Computed values

GGA-PBE run on high-temperature tetragonal NbO₅P, (001)-plane biaxial strain: -1% finished: volume = 12 Å^3/atom [observed: unstrained NbO5P (P4/n): volume 11.97 Å³/atom (298 K, diffraction)]
r²SCAN run on K3NaCrCl6 [R-3m] finished: volume = 29 Å^3/atom
GGA-PBEsol run on S₄SnV [No. 65], external pressure of 3 GPa finished: volume = 20 Å^3/atom
GGA-PBEsol run on cubic GeTe [Fm-3m] finished: volume = 26 Å^3/atom [observed: volume 26.81 Å³/atom (diffraction)]
rSCAN run on LiF [Fm-3m] finished: volume = 8 Å^3/atom [observed: volume 8.17 Å³/atom (diffraction)]
rVV10 run on B2NP [P-6m2] finished: volume = 13 Å^3/atom
revPBE run on Mg₂O₃Zn [No. 71], (010)-plane biaxial strain: +1% finished: volume = 10 Å^3/atom
GFN1-xTB (tight binding) run on 2H-WSe2 [P63/mmc], +2% uniaxial strain along [11-20] finished: volume = 19 Å^3/atom [observed: unstrained WSe2 (P63/mmc): volume 20.15 Å³/atom (diffraction)]
GGA-PBEsol run on CSi3 [Cm] finished: volume = 13 Å^3/atom
DFT-LDA run on BaInNaP₂ [No. 115] finished: volume = 32 Å^3/atom
revTPSS run on HfGeO4 [P-421m], +2.4% biaxial strain in the (001) plane finished: volume = 11 Å^3/atom [observed: unstrained HfGeO4 (I41/a): volume 10.34 Å³/atom (diffraction)]
rev-vdW-DF2 run on BMnN₂ [No. 164], external pressure of 8 GPa finished: volume = 9 Å^3/atom
MACE-MPA-0 (machine-learned potential) run on AlB2-type B₂Ta [No. 191], external pressure of 4 GPa finished: volume = 9 Å^3/atom [observed: B2Ta (P6/mmm) at ambient pressure: volume 8.81 Å³/atom (diffraction)]
GGA-PBE run on Al₁₀CuPt₄ [No. 139] finished: volume = 17 Å^3/atom
GGA-PBEsol run on AgInTe₂ [No. 160], (11-20)-plane biaxial strain: -1.6% finished: volume = 26 Å^3/atom [observed: unstrained AgInTe2 (I-42d): volume 33.02 Å³/atom (diffraction)]
SevenNet-0 (machine-learned potential) run on bronze-phase O₂Ti, (001)-plane biaxial strain: -1% finished: volume = 12 Å^3/atom [observed: unstrained O2Ti (P42/mnm): volume 10.40 Å³/atom (diffraction)]
PET-MAD-S 1.6 (machine-learned potential) run on GeN₈Si₅ [No. 6] finished: volume = 11 Å^3/atom
GGA-PBE run on ZrNb3N4 [R-3m] finished: volume = 11 Å^3/atom
GGA-PBEsol run on HgPbSe₂ [No. 166], external pressure of 1 GPa finished: volume = 25 Å^3/atom
r²SCAN+rVV10 run on hexagonal LiSbZn [No. 186], external pressure of 3 GPa finished: volume = 19 Å^3/atom
GGA-PBE run on Ge₁₅Si [No. 156], (0001)-plane biaxial strain: -1.2% finished: volume = 23 Å^3/atom
DFT-LDA run on As₂Ga₃In₃N₄ [No. 156] finished: volume = 17 Å^3/atom
MACE-MPA-0 (machine-learned potential) run on AlInMnNi [No. 123], (001)-plane biaxial strain: +2% finished: volume = 15 Å^3/atom
r²SCAN run on Al₇Ni [No. 12], (001)-plane biaxial strain: -0.75% finished: volume = 15 Å^3/atom
GGA-PBE run on InAlO3 [R32] finished: volume = 11 Å^3/atom
PET-OMat-S (machine-learned potential) run on Ga2Al3PSb4 [R3m], -1% biaxial strain in the (0001) plane finished: volume = 28 Å^3/atom
SevenNet-l3i5 (machine-learned potential) run on Co₅Ge₃Ni₂Si [No. 187], external pressure of 6 GPa finished: volume = 12 Å^3/atom
r²SCAN run on CSi [No. 194] finished: volume = 8 Å^3/atom [observed: CSi (R3m): volume 10.36 Å³/atom (diffraction)]
MACE-MPA-0+D3(BJ) (machine-learned potential) run on wurtzite BN, uniaxially strained by -1.5% along [0001] finished: volume = 6 Å^3/atom [observed: unstrained BN (F-43m): volume 5.91 Å³/atom (diffraction)]
GGA-PBE run on GeO₈Zr₃ [No. 12] finished: volume = 12 Å^3/atom [observed: GeO8Zr3 (I-42m): volume 10.91 Å³/atom (diffraction)]
GGA-PBEsol run on AsBaCeNaO₆ [No. 216], (001)-plane biaxial strain: -4.5% finished: volume = 13 Å^3/atom
MS2 run on zinc-blende CdS [F-43m] finished: volume = 25 Å^3/atom [observed: volume 24.81 Å³/atom (diffraction)]